DFT results

Formula  Symmetry  Case  Functional  Remark  Result  expt.
TiMoN2  No. 194  -  DFT (PBEsol)  -  density of states within about 0.4 eV of the Fermi level 0.521 states/eV per atom  -
Hf2Ti2NbN5  No. 160  neutral hafnium-on-niobium antisite (Hf_{Nb}), 40-site supercell  DFT (r2SCAN)  -  density of states within about 0.4 eV of the Fermi level 0.359 states/eV per atom  -
CdTeMoO6  No. 113  2D sheet, 1L nanosheet  optB88-vdW  -  ionization potential 8.31 eV  -
In2GaAl2As5  No. 8  substitutional selenium impurity at the arsenic site (Se_{As}) (next to 1 Al and 3 In), 1 out of 15  MACE-MPA-0+D3(BJ) (machine-learned potential)  -  substitution energy -0.37 eV  -
In2Sc2Cd2O7N  Cm  close pair  DFT (PBEsol)  -  interaction energy of the pair (negative for attraction) -1.950 eV  -
Li3Cl2I  I4/mmm  -  DFT-LDA  -  shear modulus (Hill average) 21.09 GPa; Young's modulus (Hill average) 51.96 GPa; Poisson's ratio (Hill average) 0.232; longitudinal speed of sound in a polycrystal 4.373 km/s; transverse speed of sound in a polycrystal 2.584 km/s; elastic Debye temperature 318.6 K  -
matlockite-type BaFI  No. 129  substitutional sulfur impurity at the iodine site (S_{I}), 1 out of 8  DFT (PBE)  -  calculated widest gap near the Fermi level 3.387 eV; calculated gap between filled and empty levels 0.502 eV  -
BiTeCl (bismuth tellurochloride)  No. 186  2D sheet, thickness of 2 layers  HSEsol  doubtful  ionization potential 7.45 eV  -
InGaO3  R-3  neutral Ga vacancy, 40-atom cell  DFT (PBE)  -  mean outward shift of the defect site's first shell of neighbours 0.220 Å; largest shift of a host atom 0.307 Å  -
Bi3SbSe2Te4  -  2D sheet  DFT (PBE)  doubtful  ionization potential 5.03 eV  -
SnGe2SiO8  No. 12  neutral oxygen monovacancy (V_{O}) (next to 2 Ge and 1 Si), 36-site supercell  DFT-LDA  -  calculated widest gap near the Fermi level 1.921 eV; calculated gap between filled and empty levels 1.921 eV  -
ordered Ge0.8Si0.2  No. 12  -  SevenNet-0 (machine-learned potential)  -  formation energy -0.01 eV/atom  -
Hf4CN3  No. 221  substitutional sulfur impurity at the nitrogen site (S_{N}), 1 out of 12  AM05  -  density of states within about 0.4 eV of the Fermi level 0.280 states/eV per atom  -
Mn3Pt  P63/mmc  (10-10) surface, 8.9 Å film  DFT (r2SCAN)  doubtful  surface energy 2.71 J/m2  -
ZrTiN2I2  No. 25  2D sheet, 1L nanosheet  r²SCAN+rVV10  -  calculated smallest direct gap 0.845 eV  -
cubic zirconium nitride(110) surface  -  11.2 Å thick film  optB88-vdW  doubtful: it includes the strain energy of another functional's geometry  surface energy 2.90 J/m2  -
Ga3P2As(010) surface  No. 44  11.8 Å thick film  RPBE  doubtful: it includes the strain energy of another functional's geometry  surface energy 0.62 J/m2  -
RuRh(11-20) surface  No. 166  5.4 Å thick film  DFT (r2SCAN)  -  work function 4.70 eV  -
Mn2V2O7  C2/m  -  DFT (PBEsol)  -  largest spin moment on one atom 3.682 μB  Mn2V2O7 (alpha, triclinic, P-1): ordered moment = 5.19 μB (single crystal, for Mn, 4 K, single-crystal neutron diffraction refinement)
Na2K2HCl3  No. 139  -  DFT (PBEsol)  -  bulk modulus 21 GPa  -
Hf2TiN3(001) surface  No. 71  9.4 Å thick film  DFT (PBE)  -  density of states within about 0.2 eV of the Fermi level 0.545 states/eV per atom  -
Ga2NP  No. 160  -  MS2  -  calculated band gap 0.00 eV  -
MgCdS2  P4/mmm  (110) surface, 8.0 Å film  DFT (PBEsol)  -  surface energy 0.43 J/m2  -
InGa3AlP4As  No. 8  -  DFT-LDA  -  volume 21.2 Å³/atom  -
InGaNSb  Cm  sheet, 1 layer  rVV10  doubtful  cleavage energy 0.57 J/m2  -
TiNiSi2  -  (100) surface slab, slab thickness of about 8 Å, surface indexed in the ordered cell  DFT-LDA  -  work function 4.38 eV  -
In2GaAlAs4(010) surface  No. 8  8.3 Å thick film  SevenNet-l3i5 (machine-learned potential)  -  surface energy 0.49 J/m2  -
IrCu  R-3m  neutral Ir vacancy, 32-atom cell  DFT (r2SCAN)  -  density of states within about 0.4 eV of the Fermi level 0.947 states/eV per atom  -
AlInPSb  No. 8  -  PBE+D3(BJ)  doubtful: it includes the strain energy of another functional's geometry  energy of mixing from In2PSb and Al2PSb in the Cm structure 17.29 meV/atom  -
ordered In0.5Ga0.5S  No. 187  neutral sulfur interstitial (S_{i}), 32-site supercell  hybrid DFT (HSE06)  -  calculated widest gap near the Fermi level 1.738 eV; calculated gap between filled and empty levels 1.738 eV  -
CrNbO4 (chromium niobate)  No. 119  -  DFT-LDA  -  density of states within about 0.2 eV of the Fermi level 0.158 states/eV per atom; spin polarisation near the Fermi level 70.28 %; largest spin moment on one atom 2.285 μB  -
PbTiSb2  No. 160  neutral titanium-on-lead antisite (Ti_{Pb}), 28-site supercell  DFT (PBE)  -  calculated gap between filled and empty levels 0.000 eV  -